Relaxed structures from a DFT study of interstitial B in HfO2 (P21/c)

They can include metastable forms and reference structures, such as a clean host or a free molecule. Learned potentials proposed many of the starting structures, and made any amorphous part.

A periodic cell (BHf24O48, charge -3), relaxed in DD-RSH-CAM with forces of up to 0.18 eV/Å left:
73
Lattice="5.9776 -5.1817 -5.2301 5.9776 5.1817 -5.2301 3.3847 0 10.4407" pbc="T T T"
O 8.44 0.866 -7.011
Hf 10.193 -0.209 -6.735
Hf 7.307 -2.808 -6.332
Hf 7.313 2.41 -6.287
O 9.006 -1.722 -6.021
O 6.234 -1.186 -5.284
O 10.817 1.24 -5.3
O 11.331 -1.261 -5.107
O 6.177 3.984 -5.073
O 8.192 -3.608 -4.562
O 7.991 1.805 -4.421
Hf 9.765 -2.383 -4.177
Hf 4.687 -2.355 -4.099
Hf 9.71 2.844 -4.106
Hf 6.854 -4.861 -3.653
Hf 6.884 0.158 -3.749
Hf 11.959 0.234 -3.691
O 8.754 -0.734 -3.497
O 6.696 -2.229 -3.126
O 5.148 -4.027 -2.736
O 5.3 1.425 -2.742
O 10.453 1.383 -2.705
B 5.822 -1.325 -2.503
O 10.926 -1.321 -2.485
O 5.78 3.853 -2.474
O 2.492 0.954 -1.912
O 7.715 0.972 -1.868
O 7.587 -4.354 -1.769
O 12.722 0.895 -1.799
Hf 4.254 -0.27 -1.634
Hf 9.331 -0.187 -1.547
Hf 14.432 -0.189 -1.514
Hf 6.407 -2.794 -1.05
Hf 6.435 2.348 -1.122
O 8.18 -1.689 -0.776
O 8.125 3.478 -0.758
O 2.98 -1.664 -0.735
O 4.921 1.263 -0.12
O 9.979 1.268 -0.118
O 10.481 -1.238 0.104
O 5.295 -1.279 0.271
O 7.196 1.691 0.786
O 12.28 1.703 0.791
O 7.186 -3.46 0.858
Hf 8.887 -2.352 1.076
Hf 8.864 2.814 1.097
Hf 5.971 0.22 1.523
Hf 11.125 0.223 1.521
O 7.696 -0.868 1.819
O 12.782 -0.924 1.837
O 7.689 4.309 1.833
O 2.568 -0.872 1.889
O 9.503 -3.838 2.492
O 9.55 1.337 2.473
O 4.427 1.355 2.5
O 10.013 -1.339 2.66
O 4.89 -1.292 2.806
O 9.97 3.862 2.755
O 6.748 0.915 3.388
Hf 3.314 -0.213 3.732
Hf 8.466 -0.193 3.674
Hf 5.577 2.392 4.139
Hf 5.579 -2.778 4.175
O 7.255 -1.657 4.44
O 7.273 3.498 4.429
O 9.153 -3.892 5.094
O 4 1.285 5.106
O 9.093 1.304 5.075
O 4.425 -1.252 5.366
O 6.33 1.708 5.977
Hf 8.049 2.827 6.322
Hf 5.13 0.241 6.754
O 6.662 -0.958 7.034

A periodic cell (BHf24O48, charge -2, net moment 1 μB), relaxed in HSE06 with forces of up to 0.17 eV/Å left:
73
Lattice="5.9776 -5.1817 -5.2301 5.9776 5.1817 -5.2301 3.3847 0 10.4407" pbc="T T T"
O 8.408 0.835 -6.979
Hf 10.171 -0.211 -6.696
Hf 7.267 -2.786 -6.298
Hf 7.279 2.399 -6.298
O 8.984 -1.75 -5.999
O 10.829 1.296 -5.336
O 6.153 -1.127 -5.207
O 11.354 -1.215 -5.141
O 6.165 3.942 -5.115
O 8.208 -3.812 -4.54
O 7.975 1.817 -4.402
Hf 9.771 2.831 -4.158
Hf 4.772 -2.405 -4.122
Hf 9.689 -2.324 -4.089
Hf 11.967 0.267 -3.755
B 7.499 -2.809 -3.7
Hf 6.972 0.161 -3.712
O 8.916 -0.429 -3.552
O 5.328 1.323 -2.751
O 5.09 -3.934 -2.667
O 10.48 1.436 -2.696
O 5.727 -1.264 -2.495
O 10.932 -1.324 -2.487
O 5.733 3.805 -2.489
O 2.499 0.92 -1.869
O 7.592 0.814 -1.776
O 12.734 0.886 -1.846
O 7.5 -4.545 -1.652
Hf 14.425 -0.213 -1.556
Hf 4.196 -0.193 -1.536
Hf 9.385 -0.145 -1.54
Hf 6.527 -2.809 -1.271
Hf 6.419 2.362 -1.093
O 8.218 -1.708 -0.873
O 3.011 -1.687 -0.798
O 8.197 3.364 -0.823
O 4.878 1.284 -0.128
O 10.009 1.27 -0.109
O 5.334 -1.225 0.093
O 10.483 -1.244 0.113
O 7.178 -3.418 0.754
O 7.169 1.737 0.815
O 12.33 1.706 0.793
Hf 8.887 -2.361 1.062
Hf 8.887 2.81 1.075
Hf 5.965 0.233 1.499
Hf 11.146 0.219 1.526
Hf 0.797 0.179 1.62
O 12.804 -0.914 1.831
O 7.71 -0.843 1.766
O 7.721 4.339 1.76
O 2.59 -0.922 1.871
O 9.53 -3.841 2.472
O 4.401 1.338 2.513
O 9.545 1.344 2.47
O 4.95 -1.289 2.724
O 10.012 -1.339 2.699
O 10.019 3.856 2.715
O 6.726 0.891 3.393
Hf 3.346 -0.249 3.706
Hf 8.449 -0.176 3.665
Hf 5.548 2.383 4.124
Hf 5.616 -2.778 4.152
O 7.307 -1.712 4.401
O 7.266 3.474 4.404
O 9.069 -3.93 5.06
O 3.992 1.261 5.105
O 9.092 1.309 5.069
O 4.487 -1.254 5.331
O 6.314 1.707 5.991
Hf 8.031 2.781 6.301
Hf 5.153 0.218 6.743
O 6.842 -0.895 7.019

A periodic cell (BHf24O48, charge -2, net moment 1 μB), relaxed in DD-RSH-CAM with forces of up to 0.34 eV/Å left:
73
Lattice="5.9776 -5.1817 -5.2301 5.9776 5.1817 -5.2301 3.3847 0 10.4407" pbc="T T T"
O 8.415 0.846 -6.994
Hf 10.17 -0.208 -6.699
Hf 7.272 -2.783 -6.298
Hf 7.281 2.401 -6.3
O 8.982 -1.742 -5.991
O 10.839 1.298 -5.338
O 6.141 -1.126 -5.203
O 11.345 -1.215 -5.138
O 6.157 3.94 -5.111
O 8.208 -3.811 -4.546
O 7.982 1.806 -4.418
Hf 9.768 2.827 -4.158
Hf 4.77 -2.409 -4.122
Hf 9.689 -2.324 -4.09
Hf 11.97 0.265 -3.755
B 7.499 -2.807 -3.702
Hf 6.974 0.16 -3.712
O 8.91 -0.434 -3.539
O 5.336 1.321 -2.755
O 5.097 -3.94 -2.669
O 10.489 1.433 -2.7
O 5.718 -1.265 -2.491
O 10.923 -1.324 -2.482
O 5.726 3.805 -2.487
O 2.505 0.927 -1.879
O 12.742 0.896 -1.859
O 7.596 0.827 -1.789
O 7.507 -4.539 -1.663
Hf 14.423 -0.21 -1.555
Hf 4.195 -0.192 -1.534
Hf 9.38 -0.144 -1.541
Hf 6.529 -2.81 -1.273
Hf 6.42 2.365 -1.093
O 8.207 -1.697 -0.859
O 3.005 -1.679 -0.786
O 8.189 3.375 -0.809
O 4.889 1.285 -0.132
O 10.016 1.272 -0.115
O 5.322 -1.225 0.1
O 10.473 -1.245 0.117
O 7.185 -3.428 0.741
O 7.176 1.726 0.802
O 12.336 1.696 0.78
Hf 8.886 -2.363 1.062
Hf 8.884 2.807 1.075
Hf 5.968 0.23 1.5
Hf 11.147 0.217 1.525
Hf 0.803 0.177 1.619
O 7.703 -0.855 1.781
O 12.797 -0.922 1.841
O 7.713 4.328 1.774
O 2.586 -0.93 1.882
O 9.54 -3.844 2.467
O 4.413 1.337 2.509
O 9.553 1.341 2.465
O 4.94 -1.288 2.729
O 10.003 -1.338 2.703
O 10.009 3.857 2.719
O 6.734 0.902 3.38
Hf 3.345 -0.247 3.707
Hf 8.447 -0.174 3.668
Hf 5.551 2.385 4.124
Hf 5.617 -2.778 4.15
O 7.297 -1.702 4.415
O 7.258 3.485 4.417
O 9.078 -3.926 5.053
O 4.002 1.263 5.102
O 9.1 1.314 5.065
O 4.478 -1.256 5.336
O 6.322 1.696 5.98
Hf 8.028 2.78 6.3
Hf 5.155 0.216 6.743
O 6.836 -0.904 7.034
